formula; symmetry; system; experiment; functional; volume [Å³ per atom]
Al3C; P6_322; -; -; r2SCAN meta-GGA; 13.2
Al2Co3B2; Cmmm; -; -; r2SCAN meta-GGA; 9.7
rock-salt LaSe; Fm-3m; -; volume = 27.82 Å³/atom (diffraction); r2SCAN meta-GGA; 28.5
Ti2AsF; R-3m; -; -; r²SCAN+rVV10; 15.0
Cu2Ag3F9; R-3c; -; -; r2SCAN meta-GGA; 12.0
RuLaSiO5; P2_1/c; -; -; r2SCAN meta-GGA; 12.8
NiMnCrNbTi; P2_1/m; -; -; r2SCAN meta-GGA; 13.8
GaMoSbSe5; P-3; -; -; r²SCAN+rVV10; 24.4
In5As11O24; C2; -; -; r²SCAN+rVV10; 13.9
Sc2SbTe5; C2/m; -; -; r²SCAN+rVV10; 31.6
WSc2MgTe6; P2_1/m; -; -; r²SCAN+rVV10; 27.9
Hf4S5; Cm; NSP calculation; -; r²SCAN+rVV10; 18.4